Computed values

PdNiSi$_{4}$ (space group No. 166), (11$\bar{2}$0) face, thickness t = 3.9 Å
functional: MACE-MPA-0 (machine-learned potential)
surface formation energy: 1.09 J m-2

Ga-I, (010) face, thickness t = 7.7 Å
functional: MS2
remark: doubtful: it includes the strain energy of another functional's geometry
surface formation energy: 0.94 J m-2
experiment: Ga (Cmce): mean surface energy = 0.767 J/m² (283 to 293 K)

fluorite-type SrF$_{2}$, (110) face, thickness t = 8.0 Å
functional: HSE06@PBE
ionization potential: 8.35 eV
experiment: SrF2 (Fm-3m): ionisation energy = 10.96 eV (printed as work function, Fermi energy plus half the gap)

laurionite-type HPbOBr
functional: HSE06@PBE
theoretical widest band gap in the vicinity of the Fermi level: 4.027 eV
theoretical E$_{gap}$ (HOMO-LUMO): 4.027 eV

ZrAl$_{3}$ (space group No. 12), Zn substitutional on Al (site 3 of 3), on 1 of 24 sublattice sites
functional: MACE-MPA-0 (machine-learned potential)
energy of substitution: 0.21 eV

Fe$_{2}$PtNi (space group No. 47), (110) face, thickness t = 8.5 Å
functional: PET-OMat-S (machine-learned potential)
surface formation energy: 1.87 J m-2

Al$_{3}$B$_{5}$N$_{8}$ (space group No. 8)
functional: PET-OMat-S (machine-learned potential)
volume: 7.7 A^3/atom

TaVN$_{2}$ (space group No. 44)
functional: PBE
volume: 9.9 A^3/atom

InAlN2 (space group P3m1), (11-20) surface, 10.0 Å film
functional: PBE
average nearest-neighbor distance ⟨d$_{NN}$⟩: 1.933 Å
slab thickness between the outermost nuclei: 8.751 Å
smallest interatomic separation: 1.819 Å

romarchite (SnO), two-dimensional (2D) nanosheet, 1L
functional: r²SCAN+D3(BJ)
E$_{f}$: -1.32 eV per atom

GaSb (space group No. 119), neutral Ga vacancy, +3% biaxial (001) strain, 32-atom supercell, Ga-rich conditions
functional: WC
remark: doubtful: it includes the strain energy of another functional's geometry
formation enthalpy: 2.03 eV

Fe$_{3}$Co$_{4}$ (space group No. 107), Pd substitutional on Co (site 3 of 4), 25% Pd-doped
functional: r2SCAN
density of states within about 0.4 eV of the Fermi energy: 0.665 states/eV per atom
electron spin polarization in an energy window around E$_{F}$: -63.52 %
total magnetic moment per cell: 14.52 μ_B
largest single-site spin moment (m$_{max}$): 2.998 μ_B

L12 NaPb$_{3}$
functional: r2SCAN
density of states within about 0.4 eV of the Fermi energy: 0.404 states/eV per atom

orthorhombic NiGe (space group Pnma), (010) surface, 3.5 Å film
functional: LDA
surface formation energy: 1.64 J m-2

BaPSe$_{3}$ (space group No. 14), (010) face, thickness t = 8.1 Å
functional: HSE06@PBE
remark: doubtful: the step to a band edge, which was taken from another method's bands, may not hold here
theoretical band-gap energy: 0.30 eV

CaC$_{2}$ (space group No. 63), (001) face, thickness t = 4.8 Å
functional: LDA
surface formation energy: 2.15 J m-2

GaAlO$_{3}$ (space group No. 161), (11$\bar{2}$0) face, thickness t = 4.9 Å
functional: HSE06@PBE
theoretical smallest direct gap: 3.708 eV
experiment: GaAlO3 (alloy, R-3c): band gap = 6.45 eV (film, XPS energy-loss onset)

chalcopyrite ZnSnP$_{2}$ (space group No. 122), (110) face, thickness t = 8.0 Å
functional: PBEsol
ionization potential: 5.16 eV
experiment: ZnSnP2 (I-42d): ionisation energy = 5.2 eV

diamond-cubic Ge (space group Fd-3m)
functional: LDA
volume: 22.3 A^3/atom
experiment: volume = 22.64 Å³/atom (298 K, diffraction)

YC$_{6}$ (space group No. 194), neutral C vacancy, C-rich limit, 42-atom supercell
functional: r2SCAN
remark: doubtful: it includes the strain energy of another functional's geometry
formation enthalpy: 1.88 eV

InYAl$_{2}$N$_{4}$ (space group No. 156)
functional: PBE0
theoretical band-gap energy: 3.25 eV

MgHgS2 (space group R3m), As substituting for S (next to 1 Hg and 3 Mg), 1 in 14
functional: PBEsol
remark: doubtful: the moment doesn't fit the electron count, so bands are partly filled on this k-mesh
total magnetic moment per cell: 0.500 μ_B
largest single-site spin moment (m$_{max}$): 0.125 μ_B

wurtzite MgO, neutral Mg vacancy, Mg-rich limit, 36-atom supercell
functional: PBEsol
remark: doubtful: it includes the strain energy of another functional's geometry
formation enthalpy: 8.97 eV

2H-PbI$_{2}$, two-dimensional (2D) nanosheet, 2-layer stack
functional: PBE+D3(BJ)
CBM depth below vacuum: 3.81 eV

Hf$_{2}$SnS$_{6}$ (space group No. 12), two-dimensional (2D) nanosheet, 1L
functional: optB88-vdW
E$_{f}$: -1.29 eV per atom

4H-SiC, Al substitutional on Si (site 1 of 2), on 1 of 16 sublattice sites
functional: PET-MAD-S 1.6 (machine-learned potential)
energy of substitution: 1.14 eV

cubic perovskite CsCdBr3 (space group Pm-3m)
functional: HSE06@PBE
theoretical band-gap energy: 1.75 eV
experiment: CsCdBr3 (P63/mmc): optical gap = 4.1 eV (experimental value quoted from earlier work)

LiF (space group No. 139), Hg substitutional on Li, 1-in-16 doping, with +0.5% equibiaxial strain parallel to (001)
functional: PBE
energy of substitution: 6.59 eV

Sn2Ge3SeTe4 (space group Cm)
functional: PBEsol
E$_{f}$: -0.18 eV per atom

TaNbO5 (space group Pmm2), N substituting for O (site 3 of 6), 10% N
functional: RPBE
total magnetic moment per cell: 1 μ_B
largest single-site spin moment (m$_{max}$): 0.690 μ_B

CuPt-ordered Ga$_{2}$PAs, (11$\bar{2}$0) face, thickness t = 6.0 Å
functional: RPBE
remark: doubtful: it includes the strain energy of another functional's geometry
surface formation energy: 0.58 J m-2

MgZnGe$_{2}$O$_{6}$ (space group No. 146)
functional: rigid-ion Morse (force field)
elastic stiffness coefficient c$_{44}$: 60.00 GPa
highest Γ-point phonon frequency of the simulation cell: 865.0 1/cm
Poisson's ratio from the Hill-averaged bulk and shear moduli: 0.295
speed of sound (longitudinal, polycrystalline): 7.433 km s⁻¹
transverse elastic wave velocity in the polycrystal: 4.005 km s⁻¹
Debye temperature from elastic constants: 621.4 K